Simulation summary

We ran r2SCAN+rVV10 on orthorhombic ordered Mg0.5Zn0.5SnO2 in Pmmm, no. 47 (remark: doubtful: it includes the strain energy of another functional's geometry) and found that its formation energy is -1.35 eV per atom. We ran GGA-PBEsol on L12 Fe3Ge and found that its magnetic moment is 1.56 μB per atom. Experiment gives it a saturation moment per atom of 1.65 μB (cubic). We ran DFT-LDA on cubic BiHf2KO6 in Fm-3m, no. 225 and found that its volume is 13.3 Å³ per atom. When rhombohedral BiNiO3 in R3c, no. 161 (spin-polarized, FM) is calculated with GGA-PBE, the computed band gap is 0.00 eV. Experiment gives BiNiO3 (triclinic distorted perovskite, P-1) a band gap of 1.1 eV (powder, soft X-ray emission and absorption). We ran GGA-PBEsol on cubic CdO in F-43m, no. 216 and found that its shear modulus (Hill average) is 15.65 GPa, its Young's modulus (Hill average) is 44.77 GPa, its elastic constant C11 is 115.7 GPa, its elastic constant C12 is 102.9 GPa and its elastic constant C44 is 28.04 GPa. When trigonal GeMgN2 in P3m1, no. 156 (under biaxial strain of -0.5% in the (0001) plane) is calculated with HSE, the computed smallest direct gap is 1.511 eV. When GeMgN2 (Pna21) is measured, the band gap is 4.28 eV (film, optical transmittance). We ran SevenNet-0+D3(BJ) (machine-learned potential) on HfTi2VO8 in Cm and found that its lowest optical phonon at the zone centre (negative if imaginary) is 57.11 cm⁻¹. We ran PBE+D3(BJ) on Mo2Re2S5Se3 in Pm and found that its density of states within about 0.4 eV of the Fermi level is 0.425 states/eV per atom. We ran GGA-PBEsol on calcite-type NNaO3 (+1% strain along the [11-20] axis, no transverse cell relaxation) (remark: doubtful) and found that its hole mass (harmonic mean over directions) is 6.920 m_e. When matlockite-type BaClF (under biaxial strain of +0.8% in the (001) plane) is calculated with r²SCAN, the computed band gap is 6.03 eV. When cubic Co2Nb in Fd-3m, no. 227 is calculated with GGA-PBEsol, the density is 9.573 g/cm³, the mean distance to the nearest neighbour is 2.482 Å, the lattice constant a is 6.638 Å and the mean distance from the Co site to its 6 nearest neighbours is 2.347 Å. When Co2Nb (Fd-3m) is measured, a = 6.758 Å (C15 Cu2Mg type). We ran GGA-PBEsol on Hf3Si3N8 in Pm (remark: doubtful) and found that its hole mass (harmonic mean over directions) is 1.429 m_e. When KTaO3 in Pm-3m (+1.6% biaxial strain in the (001) plane) is calculated with GGA-PBEsol, the lowest optical phonon at the zone centre (negative if imaginary) is -147.7 cm⁻¹, the mean electronic relative permittivity is 5.616, the long-wavelength refractive index (mean over directions) is 2.370 and the birefringence (extraordinary less ordinary index) is -0.017. Measurements on unstrained KTaO3 (Pm-3m) find an electronic permittivity of 4.592 and a refractive index of 2.152 (single crystal, refractive index at 1539 nm). When trigonal ordered W0.5Mo0.5S1.5Se0.5 in P3m1, no. 156 is calculated with GGA-PBE, the computed smallest direct gap is 1.628 eV. When Nb2Mo2S7Se in P3m1 is calculated with GFN1-xTB (tight binding) (remark: without LO-TO splitting), the highest zone-center phonon is 401 cm⁻¹. When monoclinic MoO8V3 in C2/m, no. 12 (under biaxial strain of -1.5% in the (001) plane) is calculated with GGA-PBEsol, the density of states within about 0.4 eV of the Fermi level is 0.616 states/eV per atom, the spin polarisation near the Fermi level is 23.79 % and the largest spin moment on one atom is 0.703 μB. When monoclinic ordered Ga0.75Al0.25N in Cm, no. 8 (under biaxial strain of -3% in the (010) plane) is calculated with GFN1-xTB (tight binding), the volume is 12.3 Å³ per atom. When a sheet of GeTaVS6 (+1.5% uniaxial strain in its plane, at right angles to a shortest lattice vector) is calculated with GGA-PBEsol, the ionization energy is 5.60 eV. We ran WC on a sheet of SrSiCS (remark: doubtful) and found that its work function is 5.01 eV. When monoclinic ordered Ba0.5Sr0.5TiO3 in Pm, no. 6 is calculated with rigid-ion Morse (force field) (remark: doubtful), the volume is 12.4 Å³ per atom. When a 2D sheet of GeP is calculated with PBEsol+D3(BJ), the electron affinity is 4.07 eV. We ran PET-OMAD-S (machine-learned potential) on orthorhombic MoRu3Si3Ti2 in Amm2, no. 38 and found that its shear modulus (Hill average) is 91.07 GPa, its Young's modulus (Hill average) is 239.5 GPa, its Poisson's ratio (Hill average) is 0.315, its longitudinal speed of sound in a polycrystal is 6.625 km/s, its transverse speed of sound in a polycrystal is 3.445 km/s and its elastic Debye temperature is 477.1 K. When trigonal AlAs3GaIn in P3m1, no. 156 is calculated with GGA-PBEsol, the computed smallest direct gap is 0.162 eV. We ran GGA-PBEsol on cubic NbO in Pm-3m, no. 221 (under biaxial strain of +2% in the (001) plane) and found that its density of states within about 0.2 eV of the Fermi level is 0.394 states/eV per atom, its energy relative to the unstrained cell is 18.16 meV/atom and its mean in-plane stress, positive in tension is 11.33 GPa. When orthorhombic Bi3Ca2CrSr in Cmce, no. 64 is calculated with GGA-PBE, the lattice constant a is 20.36 Å, the lattice constant b is 6.873 Å and the lattice constant c is 13.63 Å. We ran GFN1-xTB (tight binding) on monoclinic C2Ge2PbSi3 in Cm, no. 8 (under biaxial strain of +0.5% in the (001) plane) and found that its density of states within about 0.2 eV of the Fermi level is 0.193 states/eV per atom. When rutile-type IrO2 (under biaxial strain of +1% in the (110) plane) is calculated with MACE-MPA-0 (machine-learned potential), the volume is 11.3 Å³ per atom. In the lab, unstrained IrO2 (P42/mnm) shows a volume of 10.68 Å³/atom (diffraction). When tetragonal Al3Co in P4/mmm, no. 123 (uniaxial [100] strain of -1.2%) is calculated with EAM (force field) (remark: without LO-TO splitting), the highest zone-center phonon is 302 cm⁻¹. When rhombohedral ordered AlP0.5As0.5 in R3m, no. 160 (under biaxial strain of +2% in the (0001) plane) is calculated with GGA-PBEsol, the strain normal to the (0001) plane is -1.059 %. We ran WC on wurtzite InP in P63mc (+2% biaxial strain in the (0001) plane) and found that its computed band gap is 0.41 eV. When InP (P63mc) is measured, the band gap is 1.42 eV (nanostructure, 300 K, photoluminescence). We ran r²SCAN on hexagonal C2HfSi in P63mc, no. 186 (remark: doubtful: it includes the strain energy of another functional's geometry) and found that its formation energy is -0.17 eV per atom. We ran MACE-MPA-0 (machine-learned potential) on orthorhombic Bi2O6ScTi in Amm2, no. 38 (remark: doubtful: it relaxed to a cell whose proportions differ from the given one's by over 8%; without LO-TO splitting) and found that its highest zone-center phonon is 596 cm⁻¹.